{"formula": "HfNF", "sg": "Fdd2", "xc": "HSE06 hybrid DFT", "calculated band gap Eg [eV]": 4.3}
{"formula": "Re2Al2Si", "sg": "I4mm", "case": "without spin polarization", "xc": "r2SCAN meta-GGA", "V/N [Å³ per atom]": 14}
{"formula": "MoNi4", "sg": "I4/m", "measured": "volume = 11.66 Å³/atom (diffraction)", "xc": "r2SCAN+rVV10", "V/N [Å³ per atom]": 11}
{"formula": "NbZnGa", "sg": "I41/amd", "xc": "DFT (PBE)", "ΔHf [eV atom⁻¹]": -0.2}
{"formula": "NaLiMoO4", "sg": "R-3", "xc": "r2SCAN meta-GGA", "V/N [Å³ per atom]": 16}
{"formula": "Ni2SbTe2", "sg": "P63/mmc", "measured": "volume = 20.63 Å³/atom (diffraction)", "xc": "r2SCAN meta-GGA", "V/N [Å³ per atom]": 22}
{"formula": "lead hafnate (PbHfO3)", "sg": "Pbam", "measured": "volume = 14.10 Å³/atom (100 K, diffraction)", "xc": "DFT (PBEsol)", "V/N [Å³ per atom]": 14}
{"formula": "(111)-oriented Y2RuPd surface", "sg": "Fm-3m", "xc": "DFT (PBE)", "work function Φ [eV]": 3.3}
{"formula": "pyrochlore samarium dititanate", "xc": "r2SCAN meta-GGA", "remark": "4f moments left out", "total magnetic moment per atom [μB per atom]": 0.0}
{"formula": "(121)-oriented Sc3Cu4Si4 surface", "sg": "Immm", "xc": "r2SCAN meta-GGA", "non-dissociative CH4 adsorption energy with the r2SCAN functional [eV]": -0.25}
{"formula": "TlInCl2", "sg": "Fm-3m", "xc": "r2SCAN+rVV10", "ΔHf [eV atom⁻¹]": -1.1}
{"formula": "CdTe–MgTe alloy (8% MgTe) doped with Na to 10^17 cm⁻³ and grown at 800 °C at anion share 0.9", "xc": "VASP (PBEsol with hybrid band edges)", "log10 p (cm^-3)": 16.63, "acceptor ionization energy [eV]": 0.0633, "log₁₀ of the solute saturation concentration in cm⁻³": 20.26, "dopant chemical potential relative to saturation [eV]": -0.600}